* strontium zinc oxide (Sr4ZnO5) (Pca21): r2SCAN meta-GGA magnetic moment 0.00 Bohr magnetons per atom
* Pd14InTe (P4/mmm): r2SCAN meta-GGA magnetic moment 0.00 Bohr magnetons per atom
* tetragonal garnet calcium metagermanate: r2SCAN meta-GGA formation energy -2.54 eV/atom; vs experimental value: CaGeO3 (P-1): formation enthalpy -1280 kJ/mol (298 K, thermochemical tables)
* Si2CO2 (P21): r2SCAN+rVV10 formation energy -1.89 eV/atom
* CaSeO4 (I41/a): HSE06 hybrid DFT calculated band gap E_g 5.78 eV
* LiAgGeO2 (P21/c): r2SCAN meta-GGA calculated band gap E_g 0.00 eV
* aluminum molybdenum nitride (AlMo2N5) (P-1): r2SCAN meta-GGA mean atomic volume 13.7 Å³ per atom
* CaScCF (P42/mmc): r2SCAN meta-GGA mean atomic volume 15.2 Å³ per atom
* (001)-oriented manganese orthosilicate surface (Fddd): r2SCAN meta-GGA E_surf 0.85 J m-2
* copper osmium rhenium sulfide (Cu2OsRe3S8) (I-42m): r2SCAN meta-GGA magnetic moment 0.00 Bohr magnetons per atom
* iron beryllium silicide (Fe3BeSi2) (P-3m1): DFT (PBEsol) magnetic moment 0.00 Bohr magnetons per atom
* zinc cobalt telluride (Zn3CoTe5) (P21): r2SCAN+rVV10 ρ 6.24 g/cm³, signed distance to the hull of all other phases (positive above) 57 meV per atom, cohesive energy (E_coh) 2.87 eV/atom, D(E_F) 0.08 per eV per atom
* yttrium orthoaluminate (Imma): r2SCAN meta-GGA magnetic moment 0.00 Bohr magnetons per atom
* niobium palladium sulfide (NbPdS3) (C2/m): r2SCAN+rVV10 mean atomic volume 20.0 Å³ per atom
* Cs4CuGaPo4 (I222): r2SCAN+rVV10 mean atomic volume 44.4 Å³ per atom
* scandium titanium nitride (Sc8Ti10N21) (Cm): r2SCAN meta-GGA mean atomic volume 10.9 Å³ per atom